Calculated properties

At the HSE06 level, ordered Hf₀.₂Zr₀.₈Zn (P4/mmm) ([100] axis strained uniaxially by -0.8%) shows a calculated electronic band gap of 0.00 eV.

At the SevenNet-l3i5 (machine-learned potential) level, Ca₂GeSe₄ (Cmmm) shows an enthalpy of formation of -1.16 eV per atom.

At the r²SCAN level, Fe₆GeTl (P4/mmm) shows an atomic volume of 13.3 A^3/atom.

According to PBEsol, AgF₂H (R3̄m) (+1% (0001) biaxial strain) has a static dielectric constant of 7.2.

According to TM, ordered Ta₀.₅Nb₀.₅Ru₂Co (Pmm2) has an electronic DOS in a window of about ±0.2 eV centered on the Fermi energy of 1.086 states/eV per atom.

According to PBEsol, Co3Zn4 (R-3m) (on the lattice of Ir3Zn4) (remark: doubtful: a control may not isolate what it is meant to, or may not be quite as described) has an electronic DOS in a window of about ±0.2 eV centered on the Fermi energy of 1.479 states/eV per atom, a spin polarization near E_F of -65.97 %, an elastic constant C11 of 92.34 GPa, an elastic constant C12 of 60.41 GPa, an elastic constant C13 of 24.44 GPa and an elastic constant C33 of 90.62 GPa.

According to SevenNet-0 (machine-learned potential), ErTi2Ga4 (I4/mmm) has an atomic volume of 17.7 A^3/atom. As measured, ErTi2Ga4 (I4/mmm) has a volume of 17.57 Å³/atom (diffraction).

According to PBEsol, 21R-SiC (R3m) (-2% uniaxial strain along [1-100]) has an average Poisson strain of 0.321 %.

According to PBEsol+DMFT, Ru2Cu7Al3 (I-4m2) (+3% biaxial strain in the (001) plane) has a largest persistent d-electron local moment in the paramagnet of 0.285 μ_B, an instantaneous d-shell moment (maximum over sites) of 1.471 μ_B and a quasi-particle mass in units of the bare band mass of 1.183.

At the LDA level, C₂Si₂U₃ (I4/mmm) shows an enthalpy of formation of -0.17 eV per atom.

According to r2SCAN+D3(BJ), HfO₃ (Cmcm) (-0.5% (010) biaxial strain) (remark: doubtful) has an orientationally averaged effective hole mass (harmonic average) of 3.453 m₀.

At the evGW0@r2SCAN level, Cl₄CuGa (I4̄) shows a calculated electronic band gap of 4.23 eV.

At the PBEsol level, CGaW₂ (R3m) shows a bulk modulus K of 217 GPa.

At the SG4 level, AgAuIn₅Pd₅ (Cm) shows an electronic DOS in a window of about ±0.4 eV centered on the Fermi energy of 0.361 states/eV per atom.

At the HSE06 level, Rh₂ScTe₂Y (P4̄m2) (remark: doubtful: it includes the strain energy of another functional's geometry) shows an enthalpy of formation of -1.39 eV per atom.

According to HSE06, ordered Cs₀.₂₅Rb₀.₇₅Na₀.₅Li₀.₅Te (Fmm2) has a calculated direct band gap of 2.942 eV.

At the PBEsol level, RhSnTe (P2₁/c) (-3% (010) biaxial strain) shows an atomic volume of 21.1 A^3/atom.

At the PET-MAD-S 1.6 (machine-learned potential) level, BaH₃In₃Ra₂Si₃ (R3) shows an elastic constant C44 of 27.53 GPa, a ν (Hill average) of 0.242, an aggregate compressional wave velocity V_P of 3.706 km s⁻¹, a transverse sound velocity v_t of the polycrystalline aggregate of 2.162 km s⁻¹ and a Debye characteristic temperature from elastic data of 244.5 K.

At the rVV10 level, C₅H₅Cl₃Ti (P2₁/m) (pressurized to 0.5 GPa) shows an atomic volume of 13.5 A^3/atom. Measurements on C5H5Cl3Ti (P21/m) at ambient pressure find a volume of 14.71 Å³/atom (296 K, diffraction).

At the HISS level, TiMnCoSn (F-43m) shows a bulk modulus K of 211 GPa.

According to r²SCAN, AuPd₁₂Sn₃ (P4/mmm) ([001] axis strained uniaxially by -2%) has an atomic volume of 15.9 A^3/atom.

At the rSCAN level, BaPRu₂Sb (I4mm) shows an electronic DOS in a window of about ±0.2 eV centered on the Fermi energy of 0.399 states/eV per atom.

At the LDA level, AgAlRuTa (F4̄3m) shows an enthalpy of formation of -0.10 eV per atom.

According to PBEsol, Al₅PdY (P4/mmm) has an electronic DOS in a window of about ±0.2 eV centered on the Fermi energy of 0.312 states/eV per atom, a shear modulus (VRH average) of 63.99 GPa, a Hill-averaged Young's modulus of 157.1 GPa, an elastic constant C11 of 204.5 GPa, an elastic constant C12 of 22.91 GPa and an elastic constant C13 of 53.53 GPa.

According to r²SCAN, Ag₃AuBa₂Ge₄ (P4̄m2) (pressurized to 1.5 GPa) has an atomic volume of 22.5 A^3/atom.

According to HSE06, Hf₆MoSi (Pm3̄) has an electronic DOS in a window of about ±0.2 eV centered on the Fermi energy of 1.183 states/eV per atom.

At the SCAN+rVV10 level, zirconium molybdate (P3̄m1) (pressurized to 6 GPa) shows a calculated direct band gap of 3.492 eV.

At the HISS level, Cd₃Tm (Pm3̄m) shows an electronic DOS in a window of about ±0.2 eV centered on the Fermi energy of 0.436 states/eV per atom, a spin polarization near E_F of 4.11 % and a maximum local spin moment of 1.040 μ_B.

According to LDA, O₈VW₃ (Pmmn) (remark: doubtful: it includes the strain energy of another functional's geometry) has an enthalpy of formation of -2.52 eV per atom.

According to HSE06, GaAlO3 (Pnma) (on the lattice of ScAlO3) has a calculated electronic band gap of 3.89 eV. As measured, GaAlO3 (alloy, R-3c) has a band gap of 6.45 eV (film, XPS energy-loss onset).

According to PBEsol, MnN₂W (P6₃/mmc) has a bulk modulus K of 314 GPa.

According to PBEsol, Ge3Pb8C (P3m1) has an enthalpy of formation of 0.56 eV per atom.